[HSE06] LaLu3S6 (P2_1/m): theoretical band gap = 1.8 eV
[r²SCANh] CaSiP2 (I-42d): theoretical direct band gap = 2.33 eV, theoretical density = 2.50 g/cm^3, decomposition energy (negative if stable) = 27 meV per atom
[optB86b-vdW] Tl2AgCuS2 (P2/m): magnetic moment = 0.0 μB per atom
[r²SCAN+rVV10] Na2La2SnSe5 (Cm): V/N = 28 A^3/atom
[r2SCAN] LiFePd2 (Fm-3m): site magnetic moment (max.) = 3.45 μ_B, spontaneous magnetization = 0.84 T, magnitude of the spin polarisation P at the Fermi energy = 70 %, lowest energy among non-FM spin configurations, referenced to FM = 47 meV per magnetic atom
[r²SCAN+rVV10] Rb3Mo2I9 (R3m): theoretical density = 4.71 g/cm^3, cohesive energy (E_coh) = 2.90 eV/atom
[r2SCAN] IrBe (Pm-3m): bulk modulus K = 271 GPa
[r²SCAN+U] Ba3BiMnF5 (P4/nmm): formation energy = -3.3 eV/atom
[r²SCAN+U] CrTiF6 (I4/mmm): V/N = 16 A^3/atom
[r2SCAN] SrV2F6 (C2/m): site magnetic moment (max.) = 2.22 μ_B, spontaneous magnetization = 0.00 T, lowest energy among non-FM spin configurations, referenced to FM = -30 meV per magnetic atom
[r²SCAN+U] NaTl2FeO6 (P2_1/c): theoretical density = 8.12 g/cm^3, decomposition energy (negative if stable) = 103 meV per atom
[r²SCANh] La2PH3 (P-3m1): formation energy = -1.1 eV/atom
[r²SCAN+U] CsFeTiO4 (C2): site magnetic moment (max.) = 3.70 μ_B, spontaneous magnetization = 0.00 T, lowest energy among non-FM spin configurations, referenced to FM = -119 meV per magnetic atom
[r²SCAN+rVV10] KNa5Bi2 (I41/amd): theoretical density = 4.17 g/cm^3, decomposition energy (negative if stable) = 7 meV per atom, cohesive energy (E_coh) = 1.97 eV/atom
[r2SCAN] V3Rh5 (Amm2): V/N = 14 A^3/atom
[HSE06] NaLaS2 (P6_3mc): theoretical direct band gap = 3.73 eV
[r²SCAN+rVV10] Mn2OsO3(OH)3 (P63cm): V/N = 10 A^3/atom
[r2SCAN] Li3AgNb2O4 (R-3m): magnetic moment = 0.0 μB per atom
[PBE] columbite TiO2: theoretical density = 4.22 g/cm^3, decomposition energy (negative if stable) = 33 meV per atom, cohesive energy (E_coh) = 6.86 eV/atom; vs lab value: density 4350 kg/m³ (α-PbO2 type, orthorhombic, theoretical (X-ray) density); TiO2 (phase not stated): cohesive energy 458 kcal/mol (experimental atomization energy)
[r²SCAN+rVV10] Mg3NF3 (Pm-3m): V/N = 11 A^3/atom; vs lab value: volume 10.71 Å³/atom (diffraction)
[r²SCAN+rVV10] KAu2BiP2 (C2/c): magnetic moment = 0.0 μB per atom
[r²SCAN+rVV10] LaBiO2Te (Cmcm): formation energy = -2.2 eV/atom
[r²SCAN+rVV10] Ba3SbI3 (Pmma): theoretical density = 4.45 g/cm^3, cohesive energy (E_coh) = 3.78 eV/atom
[r2SCAN] Cs2PdF7 (I4/mmm): magnetic moment = 0.1 μB per atom